| compound | symmetry | system | theory | remark | result | expt. |
|---|---|---|---|---|---|---|
| Ti4AlN3 MAX phase | - | -1.5% strain applied along the [0001] axis | PBEsol | - | lattice constant a 2.974 Å; lattice constant c 22.92 Å; density 4.926 g/cm³; mean distance to the nearest neighbour 2.158 Å; shortest distance from Al to its first shell of neighbours 2.783 Å; longest distance from Al to its first shell of neighbours 2.974 Å | unstrained Ti4AlN3 (413 MAX phase, P63/mmc): density = 4.7 g/cm³; unstrained Ti4AlN3 (P63/mmc): a = 2.988, c = 23.372 Å (Rietveld refinement of neutron and X-ray powder diffraction) |
| Ni2In3 | P-3m1 | - | SCAN | - | energy of formation -0.2 eV/atom | formation enthalpy = -104 kJ/mol, or -0.215 eV per atom (at 298 K) |
| Ge3C | P3m1 | - | MACE-MPA-0 (machine-learned potential) | - | bulk modulus 82 GPa | - |
| zirconium carbide | P6_3mc | - | PBEsol | - | volume 15 Å³/atom | ZrC (Fm-3m): volume = 12.98 Å³/atom (298 K, diffraction) |
| YScO3 | P3m1 | - | LAK | - | mean electron mass 1.01 m_e | - |
| cinnabar-type cadmium telluride | P3_121 | - | PBE | doubtful: the gap is so narrow that the bands may be crossed or inverted | theoretical band gap 0.0 eV | CdTe (F-43m): band gap = 1.4 eV (p-type electrode) |
| Ta2NbCN2 | P-6m2 | - | PET-OMat-S (machine-learned potential) | - | bulk modulus 312 GPa | - |
| Zn2BiVO6 | P-1 | - | r²SCAN | - | largest spin moment on one atom 0.000 μB | - |
| HgZn7Se4S4 | Pm | +2% (001) biaxial strain | PBEsol | - | theoretical band gap 1.1 eV | - |
| ScSnGeSbSe5 | P3m1 | -1% (0001) biaxial strain | rVV10 | - | lattice constant a 4.033 Å; lattice constant c 16.56 Å; density 5.359 g/cm³; mean distance to the nearest neighbour 2.808 Å; shortest distance from Ge to its first shell of neighbours 2.794 Å; longest distance from Ge to its first shell of neighbours 2.957 Å | - |
| ZrV2SSe5 | P3m1 | keeping the ZrSn2SSe5 lattice | PBE+D3(BJ) | - | net moment 0.3 μB/atom | - |
| TaReS4 | P-6m2 | keeping the TaReSe4 lattice | PW91 | - | density of states within about 0.2 eV of the Fermi level 0.652 states/eV per atom | - |
| Rb2PbO3 | Cmc2_1 | -3% (001) biaxial strain | PET-MAD-S 1.6 (machine-learned potential) | - | volume 20 Å³/atom | unstrained Rb2PbO3 (Cmc21): volume = 20.34 Å³/atom (diffraction) |
| copper(II) selenide | P4/nmm | +2.4% (001) biaxial strain | PBE+SOC | - | theoretical band gap 0.0 eV | - |
| GdIn | Pm-3m | keeping the CaIn lattice | PBEsol+SOC | - | mean Fermi velocity 2.206 10⁵ m/s; largest spin moment on one atom 6.877 μB | - |
| SnSi3C4 | P-43m | at 12 GPa | GW (G0W0 from PBE) | - | theoretical band gap 2.5 eV | - |
| SrBaHf2O6 | P4/mmm | +0.8% (110) biaxial strain | CHGNet 0.3.0 (machine-learned potential) | without LO-TO splitting | top optical phonon 687 cm-1 | - |
| 1T-TiTe2 | P-3m1 | -1.6% biaxial strain in the (0001) plane | r2SCAN+D3(BJ) | - | strain normal to the (0001) plane 1.398 % | - |
| Al4PN3 | P-43m | - | optB86b-vdW | - | bulk modulus 153 GPa | - |
| GaAl2N3 | Cm | Cm-ordered, unlike-pair fraction 39% | PBE0@PBE | - | theoretical smallest direct gap 5.048 eV | GaAl2N3 (alloy, P63mc): band gap = 4.87 eV (film, optical transmittance and reflectance) |
| alpha2-Ti3Ga | - | +1.5% axial strain along [11-20] at fixed cross-section | HSEsol | - | theoretical band gap 0.0 eV | - |
| α-titanium nitride bromide | Pmmn | -1.5% strain applied along the [001] axis | PBE+D3(BJ) | - | lowest optical phonon at the zone centre (negative if imaginary) 71.96 cm⁻¹ | - |
| Cu2MgSiS4 | P-3m1 | - | MACE-MPA-0 (machine-learned potential) | - | shear modulus (Hill average) 11.49 GPa; Young's modulus (Hill average) 31.81 GPa; elastic constant C11 51.66 GPa; elastic constant C12 19.69 GPa; elastic constant C13 34.75 GPa; elastic constant C33 218.9 GPa | - |
| Fe2CoPd | Cmmm | +1% (010) biaxial strain | PBEsol | doubtful | energy relative to the unstrained cell 0.657 meV/atom | - |